RbPtPb2 in #63; r2SCAN; 5d-projected local density of states at the Fermi level per eV per platinum atom 0.31; 6s-projected local density of states at the Fermi level per eV per lead atom 0.042; 6p-projected local density of states at the Fermi level per eV per lead atom 0.53
ordered LiTa0.5Nb0.5O3 in #146; r2SCAN; calculated direct band gap deformation potential ∂Eg,dir/∂ln V -2.36 eV; incompressibility K 124 GPa
Lu3Pd5 in #63; r2SCAN; real dielectric function ε1(633 nm) -1.7; imaginary part of the dielectric function at 633 nm 15
BaPdIn3 in #107; r2SCAN; number of electrons in occupied 5p states per Ba atom 6.0; Ba 5p-band center vs. EF (occupied states) -13.64 eV; number of electrons in occupied 4d states per Pd atom 9.4; Pd 4d-band center vs. EF (occupied states) -2.85 eV; number of electrons in occupied 5s states per In atom 1.2; In 5s-band center vs. EF (occupied states) -5.26 eV
Ba3CuGa4 in Pmmn; r2SCAN; volume 29.0 Å³/atom
NaC2N3 in P21/c; r2SCAN; volume 12.4 Å³/atom [measured: volume 12.49 Å³/atom (295 K, diffraction)]
RbK2OI in P4/mmm; r2SCAN+rVV10; calculated direct band gap 1.22 eV; calculated band-gap energy (incl. SOC) 1.22 eV
CeYS2 in #166; r2SCAN; m(Ce) 1.04 μB
Ca2ScGaTe5 in Cmc21; r2SCAN+rVV10; hole effective mass along the a axis 0.49 mₑ; hole effective mass along [001] 0.59 mₑ; hole effective mass along b 0.96 mₑ
KCa2BiCl8 in #10; r2SCAN; r2SCAN Eg w/o SOC 4.04 eV
Y4GeSe3 in #139; r2SCAN; dNN(Y–Ge) 2.82 Å; dNN(Y–Se) 2.89 Å
Na2CaMnAl2(PO4)2(OH)2F4 in #2; r2SCAN+U; largest spin magnetic moment in an atom-centered sphere 4.30 μB